crystal; symmetry; method; remark; result; experiment
NaFe2F6; P321, no. 150; r²SCAN+U; the magnetic order is undecided; "maximum local moment m_max 4.09 μB; spontaneous magnetization 0.10 T; energy change from FM to the most stable non-FM ordering -21 meV per magnetic atom"; -
tetragonal Ruddlesden-Popper Sr3Hf2O7; -; PBE0; -; ΔE_f -3.34 eV per atom; -
LiGe2N3; Cmc21, no. 36; DFT-PBE; -; ΔE_f -0.30 eV per atom; -
LuB3O6; Cc, no. 9; DFT-PBE; -; magnetization M 0.00 μ_B/atom; -
RbMo3Se3; P63/m, no. 176; DFT (r2SCAN); -; ΔE_f -0.85 eV per atom; -
Li2AuSn; F-43m, no. 216; the RPA on formation and cohesion (on PBEsol's orbitals); -; cohesive energy E_coh from ACFDT-RPA 2.84 eV per atom; -
Be11C4N2; P3m1; r²SCAN+rVV10; -; V/N 6.8 Å³ per atom; -
Mn3As2; Ibam; DFT (r2SCAN); -; magnetization M 0.00 μ_B/atom; Mn3As2 (C2/m): saturation moment per atom = 0.1938 μB (magnetometry)
CuCoMn2Se4; I-4; DFT (r2SCAN); -; magnetization M 0.75 μ_B/atom; -
NaCrSiO4; P1; DFT-PBE; -; ΔE_f -2.24 eV per atom; -
ThSeS; P21/c; r²SCAN+rVV10; -; "ρ 6.73 g cm⁻³; E_hull (compound itself excluded from the hull) 121 meV atom⁻¹; cohesive energy per atom 6.17 eV per atom"; -
Na4MgO3; P-1, no. 2; DFT (r2SCAN); -; magnetization M 0.00 μ_B/atom; -
KLi4Eu2Sb4; Immm, no. 71; DFT (r2SCAN); -; "maximum local moment m_max 6.81 μB; spontaneous magnetization 0.00 T; magnitude of the spin polarization at the Fermi level 0.0 %; energy change from FM to the most stable non-FM ordering -3 meV per magnetic atom"; -
CsCrNbCl6; Cc; r²SCAN+U+rVV10; -; theoretical VBM–CBM gap 0.65 eV; -
MnFe3VO8; Cm, no. 8; DFT (r2SCAN); -; ΔE_f -1.86 eV per atom; -
PbLuCuS3; Cmcm, no. 63; DD-r²SCANH with spin-orbit coupling; -; theoretical VBM–CBM gap 1.98 eV; -